X2-Er2SiO5 (C2/c): calculated and measured properties

### Density
| source | value | notes |
|---|---|---|
| r2SCAN | 7.08 g/cm³ | calculated |
| experiment | 6.8 g/cm³ | - |

### Lattice thermal conductivity at 300 K
| source | value | notes |
|---|---|---|
| r2SCAN | 3.7 W/(m K) | calculated |
| experiment | 2.7 W/(m K) | thermal conductivity, polycrystal, 295 K, approximate measured value quoted from Tian 2016 |